Simulation summary

SmScO3 [Pnma] by optB88-vdW -> formation energy -3.82 eV atom⁻¹
B1 PbTe by HSE06+D3 -> a-axis lattice constant 6.394 angstrom; vs lab value: a = 6.454 Å (300 K)
helvite (Be3Mn4Si3O12S) by r2SCAN -> formation energy -2.60 eV atom⁻¹
L12 PtCu3 by vdW-DF3-opt2 -> volume per atom 12.7 Å³ per atom
MnGeO3 [Pbca] by r2SCAN -> Mn spin magnetic moment ms 4.15 μB; vs lab value: ordered moment 4.27 μB (orthorhombic, for Mn, 1.1 K, Mn II site)
c-ZrO2 by PBE0 -> highest zone-center phonon frequency with LO-TO splitting 685 cm-1, zone-centre longitudinal optic mode frequency 685 cm-1; vs lab value: zone-centre LO phonon 680 cm⁻¹ (fluorite)
monoclinic double perovskite Sr2YNbO6 by PBE0 -> a-axis lattice constant 5.790 angstrom, b 5.873 angstrom, lattice parameter c 10.043 angstrom, unit-cell angle β 125.01 °
AlSb [F-43m] by r2SCAN (remark: without LO-TO splitting) -> highest optical phonon frequency at Γ 314 cm-1; vs lab value: highest zone-centre phonon 319 cm⁻¹ (infrared reststrahlen reflectivity)